compound; symmetry; system; experimental value; method; remark; result
covellite CuS; -; (11-20) surface; -; r2SCAN meta-GGA; -; work function 5.5 eV
Ag2Br4Hg; Fd-3m; -; -; r²SCAN+rVV10; -; volume 28 Å³/atom
As7Re3; Im-3m; compare: mixture; -; LDA against the same mixture; -; energy in LDA above the mixture of its competing phases -39 meV per atom
Fe8Co15B6; Fm-3m; (111) surface; -; RPBE; -; "adsorption energy of N by RPBE -0.75 eV; adsorption energy of O by RPBE -0.41 eV; adsorption energy of N less that of O by RPBE -0.34 eV"
GaLa2Rh; Amm2; (001) surface; -; RPBE; -; adsorption energy of whole N2 in RPBE -0.82 eV
Al2Ni3Si; P212121; -; -; r2SCAN meta-GGA; -; calculated band gap 0.0 eV
O3Rb2Sn2; Pmma; -; -; r2SCAN meta-GGA; -; net magnetic moment 0.0 μB/atom
vacancy-ordered double perovskite Cl6PdRb2; -; -; -; HSE06 hybrid DFT; -; net magnetic moment 0.0 μB/atom
NaSbAsF7; P1; -; -; r2SCAN meta-GGA; -; calculated band gap 5.0 eV
alpha-alane (AlH3); -; -; AlH3 (Pnnm): volume 9.52 Å³/atom (293 K, diffraction); r2SCAN meta-GGA; -; volume 8 Å³/atom
IInO6Zn; P321; (10-10) surface; -; band alignment in G0W0 (on r²SCAN's bands); -; "ionisation energy by G0W0 9.91 eV; electron affinity by G0W0 at the most stable face 6.43 eV"
diamond (C) containing 10^20.05 B atoms/cm³, synthesized in 10^−1 bar of hydrogen at 1700 °C and subsequently heat-treated at 600 °C; -; -; -; HSE (25% exact exchange, 33% in cubic BN) defect energies in mass action; hydrogen from H2 or its compound with the anion, whichever gives it the lower chemical potential; "log10 of the holes per cm³ 18.89; supersaturation 0.175 eV"
As2Cu2Np; P-3m1; -; -; r2SCAN meta-GGA; the magnetic order is undecided; net magnetic moment 0.7 μB/atom
4H-SiC grown at T = 1525 °C with anion share 0.8 and doped with Ga to 10^18.5 cm^-3; -; -; -; our DFT code (r²SCAN); -; log10 of the holes per cm³ 17.65
F/CN-functionalized Si(111) (F:CN = 2:1, ε = +2%); -; -; -; VASP (HSE06); -; ionisation potential 8.04 eV
SnO containing 10^17 Na atoms/cm³, grown at 400 °C and anion richness 1 (0 = anion-poor, 1 = anion-rich); -; -; -; our DFT code (r²SCAN); -; "log10 of the holes per cm³ 19.35; log10 of the solubility per cm³ 19.53; supersaturation -0.387 eV"
BaClO2Sb; Cmcm; -; volume 20.63 Å³/atom (diffraction); r2SCAN meta-GGA; -; volume 21 Å³/atom
Cd displaced from its lattice site in AlAs; -; -; -; DFT (PBEsol); -; "energy of the Frenkel pair 3.82 eV; pair's relaxation volume -7.61 Å³"
perovskite HfS3Sr; Pnma; -; -; r²SCAN+rVV10; -; "density 5.23 g/cm³; energy above competing phases 12 meV/atom; cohesive energy 5.68 eV/atom"
Ga2O4Zn; R3m; -; Ga2O4Zn (Fd-3m): density 6.1544 g/cm³; r2SCAN meta-GGA; -; "density 6.18 g/cm³; energy above competing phases 18 meV/atom; cohesive energy 4.64 eV/atom"
cubic antiperovskite Ba3OSn; -; (211) surface; -; r²SCAN+rVV10; -; work function 2.2 eV
CuI containing 10^15 Li atoms/cm³, grown at 290 °C and anion richness 1 (0 = anion-poor, 1 = anion-rich); -; -; -; HSE (33% exact exchange) with PBEsol spin-orbit shift; -; acceptor level 0.150 eV
CdO4Rb2Si; C2221; -; -; r2SCAN meta-GGA; -; formation energy -2.2 eV/atom
beta-B4CaO7; -; -; -; HSE06 hybrid DFT; -; calculated least direct gap 8.93 eV
Al9BaIr2; P6/mmm; -; -; r2SCAN meta-GGA; -; volume 19 Å³/atom
BaI6Mg2; P-31m; (0001) surface; -; r²SCAN+rVV10; -; ionization energy 6.8 eV
Ge2PtSnTh2; Imm2; non-spin-polarized; -; r²SCAN+rVV10; -; "density 10.85 g/cm³; cohesive energy 5.91 eV/atom; states at Fermi level 0.279 per eV per atom"
Rh5Te; P4/nmm; -; -; r2SCAN meta-GGA; -; net magnetic moment 0.0 μB/atom
Si: silicon with 3 N added, in charge state −1, structure c4b03f; -; -; -; our DFT code (PBEsol); -; energy from the start -0.45 eV
rhombohedral BaO3Ti; -; -; BaO3Ti (perovskite, P4mm): band gap 3.3 eV (approximate); HSE06 hybrid DFT; -; calculated band gap 4.0 eV
inverse perovskite Ba3OPb; -; (100) surface; -; r2SCAN meta-GGA; -; surface energy 0.6 J/m2
S3ScSi; R-3; -; -; DD-r²SCANH; -; calculated band gap 2.5 eV